First-principles data

A freestanding sheet of ordered Sn0.5Si0.5SSe was studied in PBEsol, where its mean nearest-neighbour (NN) spacing equals 2.417 Å, its vertical distance between the top and bottom atoms equals 3.025 Å, its unit-cell parameter a equals 3.564 Å, its b-axis lattice constant equals 6.154 Å and its ⟨d_NN⟩ (Si site, 6-fold coordination) equals 2.438 Å. As measured, unstrained ZnTe (P63mc) has a volume of 27.59 Å³/atom (diffraction). Within Stillinger-Weber (force field), wurtzite zinc telluride (P6_3mc) (-2% strain applied along the [11-20] axis) is found to have a mean atomic volume of 28.2 A^3/atom. MgYNO (Pca2_1) was studied in PBEsol, where its CBM effective mass equals 0.23 m₀. Co3FePdNi3 (P4mm) was studied in r2SCAN (remark: doubtful: the cell isn't fully relaxed), where its total magnetic moment per atom equals 1.39 μB/atom. SrAsH (R3m) ((0001)-plane biaxial strain: -0.75%) was studied in r2SCAN-L, where its mean atomic volume equals 21.9 A^3/atom. Within r2SCAN, ordered In0.25Ga0.75Sb0.5As0.5 (R3m) (pressurized to 8 GPa) is found to have a compression modulus of 93 GPa. Within PBEsol, Nb5Se4 (I4/m) is found to have a formation energy of -0.77 eV/atom. Within PET-OMat-S (machine-learned potential), Pd3Co2In2 (C2/m) ((100)-plane biaxial strain: +3%) is found to have a strain energy of 7.869 meV/atom and an avg. in-plane stress (+ = tension) of 2.440 GPa. Within LDA, C6H4F4Br2P2 (P-1) is found to have a formation energy of -0.46 eV/atom. HfVSe2Te2 (P-3m1) was studied in LDA (remark: doubtful), where its average DOS within approximately ±0.2 eV of the Fermi level equals 0.610 states/eV per atom. Within PET-MAD-S 1.6 (machine-learned potential), B2PAs (I-42d) (-0.8% uniaxial strain along [001]) is found to have a mean atomic volume of 12.6 A^3/atom. ordered In0.75Ga0.25Se (R3m) ((0001)-plane biaxial strain: -1%) was studied in rev-vdW-DF2, where its mean atomic volume equals 28.2 A^3/atom.